Calculated properties

| Crystal | Symmetry | System | measured | Functional | Remark | Volume [Å³ per atom] |
|---|---|---|---|---|---|---|
| rhombohedral SrTiCl6 | R-3m | - | - | DFT-PBEsol | - | 34.2 |
| orthorhombic LaYMn2Os2P4 | C222 | - | - | DFT-PBEsol | - | 15.4 |
| beta-MoSi2 | P6222 | +2.4% biaxial strain in the (10-10) plane | unstrained MoSi2 (I4/mmm): volume = 13.42 Å³/atom (diffraction) | DFT-HSE06 | - | 13.7 |
| hexagonal SrCuGe | P63/mmc | - | - | DFT-r2SCAN | - | 23.4 |
| hexagonal MoN2 (molybdenum dinitride) | P63/mmc | +2.4% uniaxial strain along [11-20] | - | r2SCAN+rVV10 | - | 9.5 |
| orthorhombic ZrGe (zirconium monogermanide) | Cmcm | - | - | DFT-PBEsol | - | 18.3 |
| Ti2Ir2BiSb | P-4m2 | - | - | SCAN+rVV10 | - | 19.3 |
| tetragonal LuNi2B2C (lutetium nickel borocarbide) | I4/mmm | - | - | SCAN+rVV10 | - | 10.3 |
| trigonal Mg2Ga2Se5 | P-3m1 | - | - | r2SCAN+D3(BJ) | - | 23.0 |
| monoclinic Ta3WCN3 | Pm | - | - | DFT-PBEsol | - | 10.6 |
| In2GaAl2N5 | I-4m2 | - | - | DFT-PBEsol | - | 12.5 |
| hexagonal Ti2PtPdGa2 | P-6m2 | - | - | WC | - | 15.0 |
| rhombohedral Y2OSeF2 | R-3m | - | - | DFT-r2SCAN | - | 15.6 |
| rhombohedral ZnIn2SiO6 | R3 | - | - | DFT-PBEsol | - | 10.6 |
| In2GaAlP4 | I-42m | - | - | DFT (LDA) | - | 22.5 |
| tetragonal CoFePt2 | I-4m2 | - | - | DFT-HSE06 | not the ground state | 14.3 |
| Cu2HgTiS4 | I-42m | - | - | DFT (LDA) | - | 19.0 |
| trigonal InGa5P3Bi3 | P3m1 | - | - | DFT-PBEsol | - | 26.3 |
| triclinic CuAuCdGeS3Te | P1 | at 1 GPa | - | DFT-r2SCAN | - | 22.7 |
| In3AlAs4 | R3m | - | - | DFT-HSE06 | - | 27.0 |
| rhombohedral ordered AlP0.5As0.5 | R-3m | +2.4% biaxial strain in the (0001) plane | - | DFT (LDA) | - | 17.1 |
| monoclinic ordered AuAlSe1.5S0.5 | Pm | - | - | r2SCAN+D3(BJ) | - | 24.6 |
| orthorhombic IrGaS | Pmn21 | - | - | DFT-PBEsol | - | 15.9 |
| rhombohedral ordered In0.25Al0.75P0.5As0.5 | R3m | - | - | PET-OMat-S+D3(BJ) (machine-learned potential) | - | 22.8 |